Computed values

γ′-Ni3Al (Pm-3m), +1.6% biaxial strain parallel to (001) by AM05 => V/N 11.0 Å3/atom
monoclinic PbCdSn2Te4 (P2/m) by BEEF-vdW => V/N 33.6 Å3/atom
tetragonal Y3RuZn2 (P4/mmm) by r²SCAN => V/N 21.6 Å3/atom
YScV2O8 (I-4), -0.75% biaxial strain in the (001) plane by r²SCAN => V/N 11.0 Å3/atom
Ba2SrO3 (Immm) by rigid-ion Morse (force field) => V/N 19.5 Å3/atom
hexagonal SrAu5 (P6/mmm) by r²SCAN => V/N 21.3 Å3/atom; vs experiment: volume 21.10 Å³/atom (diffraction)
trigonal InGa2Al3Sb6 (P3m1), under 3 GPa by BEEF-vdW => V/N 29.8 Å3/atom
rhombohedral SrPt4O8 (R-3m) by HSE => V/N 15.7 Å3/atom
rhombohedral In3Te (R-3m) by r²SCAN => V/N 29.5 Å3/atom
monoclinic Ca2In3GaTe8 (Pm), +2.4% biaxial strain parallel to (010) by HSE => V/N 35.1 Å3/atom
Hf2Nb3N4 (P-3m1) by r2SCAN+SOC => V/N 12.1 Å3/atom
ZrGeO4 (I41/a) by PET-OMAD-S (machine-learned potential) => V/N 10.4 Å3/atom; vs experiment: volume 10.41 Å³/atom (diffraction)
Sr3PbO4 (Amm2), +4.5% biaxial strain in the (100) plane by r2SCAN+rVV10+SOC => V/N 18.3 Å3/atom
monoclinic Zr2VN3 (C2/m) by r2SCAN+rVV10 => V/N 11.3 Å3/atom
BeGePAs (Cc) by HSEsol+SOC => V/N 18.1 Å3/atom
BaGaAlSe4 (P4/nbm), +0.75% biaxial strain in the (001) plane by r²SCAN => V/N 29.7 Å3/atom
YZrBi (I4/mmm) by GGA-PBEsol => V/N 25.5 Å3/atom
cubic YScCdAg (F-43m) by rSCAN => V/N 22.9 Å3/atom
CdInPS (R3m), -1.2% uniaxial strain along [0001] by GGA-PBEsol => V/N 24.9 Å3/atom
monoclinic Tl3In2Cl2Br3 (Cm), +1.2% biaxial strain parallel to (001) by DFT-LDA => V/N 32.0 Å3/atom
cubic VCo3S4 (P-43m) by r²SCAN => V/N 16.6 Å3/atom
tetragonal CaCo2Si2 (I4/mmm), -1.2% biaxial strain parallel to (001) by DFT-LDA => V/N 14.0 Å3/atom
rhombohedral GaIn6N2As5 (R3m) by GFN1-xTB (tight binding) => V/N 23.4 Å3/atom
MgZnO2 (P-4m2) by GGA-PBEsol => V/N 11.8 Å3/atom
orthorhombic ordered Hf1.5Zr0.5N (Amm2) by HISS => V/N 15.4 Å3/atom
tetragonal AgSnSeF (P4/nmm) by N12 => V/N 18.8 Å3/atom
rhombohedral Bi (R-3m), -0.8% biaxial strain parallel to (11-20) by HSE => V/N 35.6 Å3/atom; vs experiment: unstrained Bi (R-3m): volume 34.99 Å³/atom (4 K, diffraction)
hexagonal SiC (P-6m2), under uniaxial strain of -2% in the [0001] direction by DFT-LDA => V/N 12.8 Å3/atom; vs experiment: unstrained SiC (R3m): volume 10.36 Å³/atom (diffraction)
tetragonal Cu2IrMg (P4/mmm) by PET-OMAD-S (machine-learned potential) => V/N 13.2 Å3/atom
ZrTi2S5Se (P3m1) by rVV10 => V/N 21.3 Å3/atom
delafossite CuAlO2 (R-3m), +0.5% biaxial strain parallel to (10-10) by PET-OMat-S (machine-learned potential) => V/N 10.3 Å3/atom; vs experiment: unstrained CuAlO2 (R-3m): volume 10.04 Å³/atom (diffraction)
tetragonal CuIn2BiSe2 (I-4m2) by GGA-PBEsol => V/N 28.3 Å3/atom